Task: estimate the r2SCAN+U result for cubic Cu6BiO8 (Fm-3m).
Answer: maximum sphere-projected spin moment 0.64 Bohr magnetons and ΔE (lowest non-altermagnetic order minus lowest altermagnetic order) -6.0 meV per magnetic atom

Q: What does DFT (r2SCAN) give for Mg2CoNi2Zn5 (P4/mbm)?
A: The maximum sphere-projected spin moment is 1.74 Bohr magnetons and the ΔE (lowest non-altermagnetic order minus lowest altermagnetic order) is -12 meV per magnetic atom.

Task: estimate the DFT (r2SCAN) result for orthorhombic BiGa2Y6 (Immm).
Answer: maximum sphere-projected spin moment 0.23 Bohr magnetons

Task: estimate the DFT (r2SCAN) result for rhombohedral RuCaBa3O6 (R-3c).
Answer: maximum sphere-projected spin moment 1.17 Bohr magnetons, mean spin-splitting energy over the uppermost 1 eV of the occupied bands 0.001 eV, avg. spin splitting (CBM to CBM + 1 eV) 0.003 eV and ΔE (lowest non-altermagnetic order minus lowest altermagnetic order) 0.4 meV per magnetic atom

Q: What does r2SCAN+U give for triclinic CrAg3Br2F6 (P-1)?
A: The maximum sphere-projected spin moment is 1.76 Bohr magnetons.

Q: What does DFT (r2SCAN) give for monoclinic Fe2Sc2CP2 (C2/m)?
A: The maximum sphere-projected spin moment is 0.90 Bohr magnetons.

Task: estimate the DFT (r2SCAN) result for cubic NiS2.
Answer: maximum sphere-projected spin moment 1.31 Bohr magnetons and ΔE (lowest non-altermagnetic order minus lowest altermagnetic order) -13 meV per magnetic atom
In experiments on it, the ordered moment is 1.17 μB (for Ni, 4.2 K, neutron powder diffraction).

Q: What does r2SCAN+U give for monoclinic Np2Tl2O7 (C2/m)?
A: The maximum sphere-projected spin moment is 0.87 Bohr magnetons.

Q: What does r2SCAN+U+rVV10 give for orthorhombic CrTl5Br8 (Cmmm)?
A: The maximum sphere-projected spin moment is 2.90 Bohr magnetons.

Task: estimate the DFT (r2SCAN) result for Ti6Pd5Pt (Immm).
Answer: maximum sphere-projected spin moment 0.64 Bohr magnetons and ΔE (lowest non-altermagnetic order minus lowest altermagnetic order) -19 meV per magnetic atom

Task: estimate the DFT (r2SCAN) result for orthorhombic ULiKS3 (Cmcm).
Answer: maximum sphere-projected spin moment 1.91 Bohr magnetons and ΔE (lowest non-altermagnetic order minus lowest altermagnetic order) -15 meV per magnetic atom

Task: estimate the r2SCAN+U result for orthorhombic FeMgAg2F7 (Imma).
Answer: maximum sphere-projected spin moment 4.08 Bohr magnetons, mean spin-splitting energy over the uppermost 1 eV of the occupied bands 0.007 eV, avg. spin splitting (CBM to CBM + 1 eV) 0.007 eV and ΔE (lowest non-altermagnetic order minus lowest altermagnetic order) 0.4 meV per magnetic atom

Task: estimate the DFT (r2SCAN) result for orthorhombic Cr7C3.
Answer: maximum sphere-projected spin moment 1.34 Bohr magnetons and ΔE (lowest non-altermagnetic order minus lowest altermagnetic order) -1.5 meV per magnetic atom

Q: What does DFT (r2SCAN) give for Cu2CrTe3 (C2/m)?
A: The maximum sphere-projected spin moment is 3.17 Bohr magnetons.

Task: estimate the r2SCAN+U result for rhombohedral Ga4NiCdO8 (R3m).
Answer: maximum sphere-projected spin moment 1.67 Bohr magnetons

Task: estimate the DFT (r2SCAN) result for tetragonal PtNi7As2 (I4/mmm).
Answer: maximum sphere-projected spin moment 0.56 Bohr magnetons